DFT results

anatase-type zirconium dioxide(001) surface, 5.4 Å film
functional: HSE06@PBE
calculated band gap: 5.50 eV
observed: ZrO2 (phase not stated): band gap = 5.8 eV (gate oxide)

boron arsenide (P6_3/mmc), ultrathin sheet, 4 layers
functional: optB88-vdW
calculated band gap: 0.18 eV
observed: bulk BAs (zincblende, F-43m): band gap = 1.83 eV (single crystal, UV-Vis transmission)

cesium dichloroiodide(11-20) surface (R-3m), 12.0 Å film
functional: PBE+D3
calculated band gap: 2.19 eV

iron pyrite (FeS2), (001) slab, 5.3 Å film
functional: DFT-PBE
remark: doubtful
calculated band gap: 0.48 eV

NbAsP (C2/m)
functional: DFT-PBE
calculated band gap: 0.00 eV

ordered InTe0.5S0.5 (Pmn2_1)
functional: revTPSS
calculated band gap: 0.42 eV

FeSi-type ruthenium monosilicide(001) surface, 7.0 Å film
functional: DFT-r2SCAN
calculated band gap: 0.00 eV
observed: bulk RuSi (P213): band gap = 0.26 eV (electrical transport)

Pb4CdTe5(110) surface (I4/m), 14.2 Å film
functional: DFT-PBEsol
calculated band gap: 0.60 eV

ordered In0.5Al0.5Sb(11-20) surface (P3m1), 8.9 Å film
functional: DFT-r2SCAN
calculated band gap: 1.29 eV

ZnCdO2, (110) film, about 9 Å thick ({100} on the underlying cubic axes)
functional: DFT-r2SCAN
calculated band gap: 0.37 eV

In3GaSe3S, sheet
functional: optB86b-vdW
calculated band gap: 1.43 eV

ZrMoN2 (P-6m2)
functional: BLYP
calculated band gap: 0.00 eV

PbCdSeTe(11-20) surface (R3m), 4.4 Å film
functional: HSE06@PBE
calculated band gap: 2.68 eV

ordered Al0.4In0.6P0.6Sb0.4 (Cm)
functional: DFT-PBE
calculated band gap: 0.36 eV

ordered Hf0.5Zr0.5S1.5Se0.5 (Pm), ultrathin sheet, 1 layer
functional: PBE0@PBE
calculated band gap: 2.39 eV

Sn2Ge6TeSSe6 (Cm)
functional: DFT (LDA)
calculated band gap: 0.53 eV

SnSiC2 (P3m1), (11-20) surface, 6.7 Å film
functional: DFT-PBE
calculated band gap: 0.77 eV

zinc-blende InSb (F-43m), (110) surface, 11.7 Å film
functional: DFT-PBEsol
calculated band gap: 0.47 eV
observed: bulk InSb (cubic, F-43m): band gap = 0.18 eV (300 K)

YInSi2O7 (C2)
functional: HSE06@PBE
calculated band gap: 5.48 eV

wurtzite magnesium oxide(10-10) surface (P6_3mc), 8.6 Å film
functional: DFT-r2SCAN
calculated band gap: 3.46 eV
observed: bulk MgO (phase not stated): band gap = 7.8 eV (bulk value, approximate)

AlBNP(11-20) surface (P3m1), 11.1 Å film
functional: DFT-r2SCAN
calculated band gap: 1.85 eV

α-GeSe (Pnma), sheet, 3 layers
functional: rev-vdW-DF2
calculated band gap: 0.87 eV
observed: GeSe (Pnma): band gap = 1.26 eV (nanostructure, 4 layers, diffuse reflectance)

B2TaNbO8 (I-4m2)
functional: DFT-r2SCAN
calculated band gap: 3.28 eV

TaNbO5(100) surface (Pmn2_1), 3.8 Å film
functional: DFT (LDA)
calculated band gap: 2.72 eV

Nb2O5 (Pmmn)
functional: BLYP
calculated band gap: 2.31 eV
observed: Nb2O5 (amorphous): band gap = 3.4 eV

Fe2CoCu(110) surface (Pmmm), 8.0 Å film
functional: RPBE
calculated band gap: 0.00 eV

CaC2 (I4/mmm), (001) surface, 15.8 Å film
functional: SCAN
calculated band gap: 1.90 eV

ZnTlGaO4 (R3m)
functional: RPBE+U
calculated band gap: 0.64 eV

ordered In0.75Ga0.25P0.5As0.5 (Cm)
functional: HSE06@PBE
calculated band gap: 0.87 eV

NaLiMg2F6 (Amm2)
functional: PBEsol+D3(BJ)
calculated band gap: 6.92 eV

silicon diselenide(110) surface (I-42d), 6.0 Å film
functional: DFT-r2SCAN
calculated band gap: 2.11 eV
observed: bulk SiSe2 (phase not stated): band gap = 2.4 eV

hexagonal zinc telluride(10-10) surface (P6_3mc), 3.7 Å film
functional: HSE06@PBE
calculated band gap: 3.08 eV
observed: ZnTe (P63mc): band gap = 2.3 eV (nanostructure, micro-photoluminescence of single nanowires at room temperature)